Calculated properties

Within r2SCAN+rVV10, LaNiI in P-3m1 is found to have a mean atomic volume of 29 Å³ per atom.
MgCd₇O₈ in Cm was studied in HSEsol, where its mean atomic volume equals 15 Å³ per atom.
Within r²SCAN, BaIrAgH₆ in F-43m is found to have a mean atomic volume of 12 Å³ per atom.
MgAu₂(SO₄)₄ in Fdd2 was studied in HSE06, where its mean atomic volume equals 14 Å³ per atom.
Within r²SCAN, TaPd9Sn2 in P4/mmm is found to have a mean atomic volume of 16 Å³ per atom.
Measurements on AlTaO4 (C2/m) find a volume of 11.73 Å³/atom (diffraction). AlTaO4 in I41md was studied in r²SCAN, where its mean atomic volume equals 10 Å³ per atom.
Within r2SCAN+rVV10, Ba₂GeTe₄ in P2₁/m is found to have a mean atomic volume of 38 Å³ per atom.
BaSr2O3 in P-3m1 was studied in HSE06, where its mean atomic volume equals 18 Å³ per atom.
InMo6Se4S4 in P1 was studied in r²SCAN, where its mean atomic volume equals 20 Å³ per atom.
Ba₂₄Pt₃Ti₂₀SiO₇₂ in P3m1 was studied in r²SCAN, where its mean atomic volume equals 13 Å³ per atom.
Within r2SCAN+rVV10, Y3Cu2Ga in Cmcm is found to have a mean atomic volume of 22 Å³ per atom.
Mg₄VO₅ in I4/m was studied in r2SCAN+rVV10, where its mean atomic volume equals 9 Å³ per atom.
Within r2SCANh, Mg2SiSe4 in Pnma is found to have a mean atomic volume of 23 Å³ per atom.
InGa15Ge8S8 in C2 was studied in r2SCANh, where its mean atomic volume equals 22 Å³ per atom.
Within r²SCAN, Ca₃MgPt₈ in R3m is found to have a mean atomic volume of 19 Å³ per atom.
Within r²SCAN, Fe₅Pt₆Al in Cmmm is found to have a mean atomic volume of 14 Å³ per atom.
Within HSE06, MgCdSeS in Pmn2₁ is found to have a mean atomic volume of 26 Å³ per atom.
Within r²SCAN, Hf₈Zr₇TcO₃₂ in P1 is found to have a mean atomic volume of 11 Å³ per atom.
Within r²SCAN, Ac₂Sb₃O₉H₃ in Pnma is found to have a mean atomic volume of 15 Å³ per atom.
Within HSE06, Bi₄ZrSi₅O₁₈ in Pm is found to have a mean atomic volume of 14 Å³ per atom.
Within r2SCAN+rVV10, GaSbTe₂ in R-3m is found to have a mean atomic volume of 29 Å³ per atom.
Within r2SCAN+rVV10, Y6UO12 in R-3 is found to have a mean atomic volume of 14 Å³ per atom.
Within r2SCAN+rVV10, AuTeSe in P2/c is found to have a mean atomic volume of 25 Å³ per atom.
Ca12ZrTi11(BO3)24 in P-1 was studied in r²SCAN, where its mean atomic volume equals 11 Å³ per atom.